BeMnAsCl (Cm)
functional: LDA
net spin moment: 0.00 μB per atom

Cu2Mn2AsP (P4mm)
functional: r2SCAN
remark: not the ground state
net spin moment: 1.04 μB per atom

MnPtCuNi₅ (Pmmm)
functional: LDA
net spin moment: 0.68 μB per atom

MgCoGeO₄ (Imma)
functional: LDA
net spin moment: 0.00 μB per atom

RbCuAlN2 (P-4m2), +0.5% biaxial strain in the (001) plane
functional: PBE
net spin moment: 0.12 μB per atom

FeNi (Pm-3m)
functional: LDA
net spin moment: 1.64 μB per atom
observed: Fe0.5Ni0.5 (alloy, Fm-3m): saturation moment per atom = 1.65 μB (magnetisation)

L12 Ni3Pt (Pm-3m)
functional: vdW-DF-C09
net spin moment: 0.59 μB per atom
observed: saturation moment per atom = 0.38 μB (Cu3Au type (L1_2), ordered, annealed, ordered; extrapolated to 0 K)

ordered MnSe₀.₅Te₀.₅ (P4/mmm)
functional: PBEsol
remark: not the ground state
net spin moment: 2.28 μB per atom

Mo₄AlS₈ (F4̄3m)
functional: HSEsol
net spin moment: 0.08 μB per atom

CoNiO₂ (R3̄m), (0001) biaxial strain, ε = -3.6%
functional: PBE
net spin moment: 0.25 μB per atom

beta-MnNi, same cell size and shape as MnZn
functional: PBEsol
net spin moment: 2.22 μB per atom

CrTiTaN3 (P-3m1)
functional: WC
net spin moment: 0.35 μB per atom